Computed values

Within r2SCAN, Pb₂C (I4̄m2) (remark: without LO-TO splitting) is found to have a maximum zone-center phonon frequency (no LO-TO splitting) of 520 1/cm. Within LDA, Ir₆MoV (Fm3̄m) is found to have a D(E) averaged from about 0.4 eV below to about 0.4 eV above E_F of 0.737 states/eV per atom, a Voigt–Reuss–Hill shear modulus of 244.9 GPa, an isotropic Young's modulus in the Voigt–Reuss–Hill (VRH) scheme of 604.0 GPa, a highest phonon frequency at q = 0 for the cell used in the calculation of 221.3 1/cm, an excess enthalpy over a mechanical mixture of Pm3̄m VIr₃ and Pm3̄m MoIr₃ of -1.773 meV atom⁻¹ and a ν_VRH of 0.233. Within r2SCAN, CdPd₃ (Pmm2) is found to have a D(E) averaged from about 0.2 eV below to about 0.2 eV above E_F of 0.707 states/eV per atom and a Fermi-surface average of v_F of 3.569 10⁵ m/s. Hg₄CdSe₂Te₃ (I4̄m2) was studied in PET-MAD-S 1.6 (machine-learned potential), where its heat of formation equals -0.30 eV/atom. Ga₄SrBa₃Si₄ (P6̄m2) was studied in r2SCAN, where its average volume per atom equals 26.1 A^3/atom. Hg₂MgCl₆ (C2/m) was studied in HSE06+D3(BJ) (remark: doubtful), where its m_h* (harmonic average over directions) equals 2.102 mₑ. Mo₃W (P4/nmm) was studied in HSE06, where its average volume per atom equals 15.5 A^3/atom. Within WC, Ir₄As₄Se₃S (R3) is found to have a CBM effective mass of 0.66 mₑ. SrGeTeO₆ (P312) was studied in SevenNet-l3i5 (machine-learned potential), where its average volume per atom equals 14.0 A^3/atom. When it is measured, the volume is 13.34 Å³/atom (diffraction). Pt₂TaSSe₅ (P3m1) (biaxially strained by +1.6% in the (0001) plane) was studied in rVV10 (remark: without LO-TO splitting), where its maximum zone-center phonon frequency (no LO-TO splitting) equals 295 1/cm. Sn₅Mg (P6̄m2) was studied in r2SCAN, where its average volume per atom equals 26.1 A^3/atom. Fe₂PbI₆ (C2/m) was studied in r²SCAN+rVV10, where its frequency of the lowest Γ-point optical mode (negative values denote imaginary frequencies) equals 27.94 1/cm. Within rVV10, AlSBr (Pmn21) (on the lattice of GaSBr) is found to have a frequency of the lowest Γ-point optical mode (negative values denote imaginary frequencies) of 47.09 1/cm. Ca4MgTe4S (Immm) was studied in HSE06 (remark: doubtful: the cell and its end members may not have kept one structure), where its excess enthalpy over a mechanical mixture of Immm Ca₄MgS₅ and Immm Ca₄MgTe₅ equals 33.00 meV atom⁻¹. ZnSiSbAs (I2₁2₁2₁) was studied in r2SCAN, where its mean interatomic distance between antimony and its 4 nearest neighbouring atoms equals 2.578 Å. Sc2Te (I4/mmm) was studied in BEEF-vdW, where its compression modulus equals 68 GPa. Pb2O3 (P21/c) (+2% uniaxial strain along [100]) was studied in PBEsol (remark: doubtful), where its static dielectric constant equals 31.4. When unstrained Pb2O3 (P21/c) is measured, the static permittivity is 15 (powder, 300 K, dielectric measurement). Al₅Ga₂P₇ (Imm2) was studied in PBEsol, where its compression modulus equals 86 GPa. Within Stillinger-Weber (force field), Hg7S4Se3 (R3m) is found to have an elastic stiffness c44 of 19.50 GPa, a ν_VRH of 0.341, a longitudinal sound velocity v_l (polycrystalline) of 3.354 km s⁻¹, an aggregate shear-wave velocity V_S of 1.650 km s⁻¹ and a Debye temperature from elastic constants of 185.3 K. Within OFR2, NbSc₂KO₆ (R3) is found to have an average volume per atom of 12.7 A^3/atom. Within r2SCAN, K₂CsBr₃ (Immm) is found to have a frequency of the lowest Γ-point optical mode (negative values denote imaginary frequencies) of 41.77 1/cm, an average ε_∞ of 2.449 and a polarization-averaged long-wavelength refractive index of 1.565. Al₃Co₂Mn (P4/mmm) was studied in PBEsol, where its heat of formation equals -0.49 eV/atom. Zn₂Mg₃O₅ (I4/mmm) (pressure: 3 GPa) was studied in HSE06, where its calculated lowest direct bandgap equals 5.016 eV. Within LDA, hexagonal cadmium telluride is found to have a frequency of the lowest Γ-point optical mode (negative values denote imaginary frequencies) of 27.76 1/cm.